Calculated properties

compound, symmetry, case, theory, remark, result, observed
Cd2SbAs(010) slab, Pca21, -, r²SCAN+rVV10, -, surface energy 0.55 J/m2, -
ZnGaGeN3, Pna21, -, HSE06, -, magnetic moment 0.00 μ_B/atom, -
CuSbTe2, Pnma, -, r2SCAN, -, elastic shear modulus 21 GPa; elastic modulus (E) 52 GPa, -
Sc2CuN, I4mm, -, r2SCAN, -, magnetic moment 0.00 μ_B/atom, -
gamma-Ni2SiO4, -, "temperature: 300, grain: 20", Boltzmann equation in the hybrid HSE06, -, "average phonon linewidth-to-frequency ratio at 300 K from the Boltzmann transport equation with HSE06 1.00 %; proportion of lattice thermal conductivity due to interband phonon tunnelling at 300 K (Boltzmann transport, HSE06) 1.69 %", -
Y2Sc4SiS5, C2/m, -, r2SCAN, -, hyperbolic window width ΔE 0.00 eV; C* (CIE L*C*h) 12; lightness index L* 55; red–green coordinate a* -7; yellowness (b*) -10; smallest eigenvalue of the plasma frequency tensor 4.23 eV, -
CsK8Br(110) slab, I4/mmm, -, r²SCAN+rVV10, -, surface energy 0.14 J/m2, -
Cu2ZnSiTe3S, Cm, -, HSE06, -, magnetic moment 0.00 μ_B/atom, -
Fe4CoGa, P4/mmm, -, r2SCAN, -, mass per unit volume 8.17 g/cm³; energy above the convex hull of competing phases 80 meV atom⁻¹; E_coh per atom 4.45 eV atom⁻¹; DOS at EF 0.54 per eV per atom, -
SrCa2Al2Ge2, Immm, -, r2SCAN, -, atomic volume 25.9 Å³/atom, -
Be4Pd2Se5S, P-4m2, -, r2SCAN, -, average sound velocity vm 2.72 km s⁻¹; highest acoustic velocity v_max over all propagation directions 5.51 km s⁻¹; minimum sound velocity over all directions 2.01 km s⁻¹; polycrystalline acoustic impedance 25.6 MRayl; Cahill minimum thermal conductivity κ_min at 300 K 0.73 W m-1 K-1, -
Ca3SbO, Pm-3m, -, r2SCAN, -, mass per unit volume 3.92 g/cm³; energy above the convex hull of competing phases 145 meV atom⁻¹; E_coh per atom 4.13 eV atom⁻¹; DOS at EF 0.51 per eV per atom, -
Ca2V2O7, P41212, -, r2SCAN, -, E_form -3.02 eV atom⁻¹, "Ca2V2O7 (P-1): formation enthalpy = -3083 kJ/mol (298 K, Kubaschewski's thermochemical tables)"
YCu3O3, Im-3, -, r²SCAN+U, -, elastic shear modulus 38 GPa; elastic modulus (E) 101 GPa, -
Zn4BiSb7, P21, (031) surface, r²SCAN+rVV10, may be polar, surface energy 0.56 J/m2, -
In4As3Se, I-42m, -, r²SCAN+rVV10, -, elastic shear modulus 12 GPa; elastic modulus (E) 32 GPa, -
BaCaAg4, P6/mmm, -, r2SCAN, -, atomic volume 26.4 Å³/atom, -
MgCuAl4, P4/mmm, treated as non-magnetic, r2SCAN, -, mass per unit volume 3.43 g/cm³; E_coh per atom 3.39 eV atom⁻¹; DOS at EF 0.337 per eV per atom, -
Cr2S3, R-3c, temperature: 300, r2SCAN, without scattering by spins, "phonon thermal conductivity κph in the direction where it is highest, from the Boltzmann equation with r2SCAN at 300 K 29.43 W m-1 K-1; average lattice thermal conductivity κL at 300 K without isotope scattering (Boltzmann transport equation, r2SCAN) 25.43 W m-1 K-1; lattice thermal conductivity κa at 300 K from r2SCAN BTE calculations 22.42 W m-1 K-1; lattice thermal cond. κ_latt ∥ b (T = 300 K, r2SCAN, Boltzmann eq.) 22.42 W m-1 K-1; lattice contribution to the c-axis thermal conductivity at 300 K from Boltzmann transport theory at the r2SCAN level 29.43 W m-1 K-1", Cr2S3 (phase not stated): thermal conductivity = 2.43 W/(m K)
Al5Rh(BO3)6, P-3, -, r2SCAN, -, bulk modulus 227 GPa, -
Li2YZr2N4, R-3m, -, PBEsol, -, E_form -1.54 eV atom⁻¹, -
GdAgTi2O6, Cmc21, -, derived from displacements and Berry phases for the dielectric response (r²SCAN), -, mean infrared-active phonon frequency 105 cm^-1, -
HoCr6Ge4, C2, -, r2SCAN, -, E_form -0.20 eV atom⁻¹, -
CsHf6O2(CN2)3F15, P3m1, -, r2SCAN, -, mass per unit volume 5.15 g/cm³; energy above the convex hull of competing phases 31 meV atom⁻¹; E_coh per atom 6.21 eV atom⁻¹, -
Sr7LaTa6V2O24, R3, -, r2SCAN, -, E_form -3.19 eV atom⁻¹, -
Cs2Sr2SbAsO6, P-3, -, G0W0 with spin-orbit coupling, -, theoretical energy band gap 5.30 eV, -
CuPS(10-10) slab, P61, -, r²SCAN+rVV10, may be polar, surface energy 0.75 J/m2, -
Ag2GaAlO4, P-3m1, -, HSE06, -, theoretical lowest direct bandgap 3.79 eV; theoretical Eg (with SOC) 2.41 eV, -
Zn2Sb3As, P41, (103) surface, r2SCAN, may be polar, surface energy 0.49 J/m2, -
MoO3, C2, -, r²SCAN+U, -, E_form -1.89 eV atom⁻¹, "MoO3 (molybdite, Pnma): formation enthalpy = -745.2 kJ/mol, or -1.9308 eV/atom (298.15 K)"
La7Pt3, P63mc, -, r2SCAN, -, mass per unit volume 8.43 g/cm³; energy above the convex hull of competing phases -22 meV atom⁻¹; E_coh per atom 5.30 eV atom⁻¹; DOS at EF 0.99 per eV per atom, -
CdTiO3(121) slab, Pnma, -, r2SCAN, -, surface energy 1.12 J/m2, -